At the HSE06 level, GeSe$_{4}$Tl$_{2}$Zn (space group #121) shows a computed bandgap of 0.9 eV. At the HSE06 level, PbHfO3 (space group R3c) shows a computed bandgap of 4.0 eV. In experiments on PbHfO3 (perovskite, Pbam), the band gap is 3.4 eV (optical measurement). At the HSE06 level, PbInCl3 (space group R3c) shows a computed bandgap of 3.6 eV. According to HSE06, CsAsSe2 (space group C2/m) has a computed bandgap of 2.2 eV. At the r2SCAN level, Cu$_{6}$S$_{8}$SnW (space group #216) shows a computed bandgap of 0.8 eV. At the HSE06 level, caesium hexafluorohafnate (space group #225) shows a computed bandgap of 9.5 eV. At the HSE06 level, Ti2O3(OH)2·2H2O (space group Cm) shows a computed bandgap of 4.6 eV. At the HSE06 level, AgBr$_{2}$Cs (space group #63) shows a computed bandgap of 3.3 eV. According to HSE06, 3R-CCl$_{2}$Lu$_{2}$ has a computed bandgap of 1.7 eV. At the DD-r2SCANH with spin-orbit coupling level, Cs2AgCuO2 (space group C2/m) shows a computed bandgap of 3.3 eV. According to PBEsol, H$_{2}$TcTi$_{2}$ (space group #139) has a computed bandgap of 0.0 eV. At the an optimally tuned hybrid with spin-orbit coupling level, Hg3In2Se5I2 (space group P1) shows a computed bandgap of 1.8 eV. At the DD-r2SCANH level, CaB3C4N (space group Pmm2) shows a computed bandgap of 1.9 eV. According to G0W0 with spin-orbit coupling, H$_{6}$K$_{2}$PbRu (space group #225) has a computed bandgap of 1.1 eV. According to r2SCAN+rVV10, lithium indium ditelluride (space group #115) has a computed bandgap of 1.3 eV. In the lab, LiInTe2 (tetragonal, I-42d) shows a band gap of 1.5 eV (direct). According to r2SCAN, Mg6Hg4Cd (space group Ibam) has a computed bandgap of 0.0 eV. At the DD-RSH-CAM level, aluminium monosulfide (space group #194) shows a computed bandgap of 2.6 eV. According to r2SCAN+rVV10, sodium antimony hexafluoride (space group #225) has a computed bandgap of 6.2 eV. According to r2SCAN, PtRu$_{2}$Ta$_{3}$ (space group #51) has a computed bandgap of 0.0 eV. At the HSE06 level, CsSn2I4Cl (space group I4/mcm) shows a computed bandgap of 2.9 eV. At the DD-r2SCANH with spin-orbit coupling level, wolframite-type scandium orthotantalate (space group #13) shows a computed bandgap of 6.6 eV. According to PBEsol, LiO$_{3}$Pa (space group #161) has a computed bandgap of 3.4 eV. At the G0W0 with spin-orbit coupling level, AgF$_{6}$V (space group #148) shows a computed bandgap of 3.0 eV. According to HSE06, CaH$_{6}$KRh (space group #216) has a computed bandgap of 4.3 eV.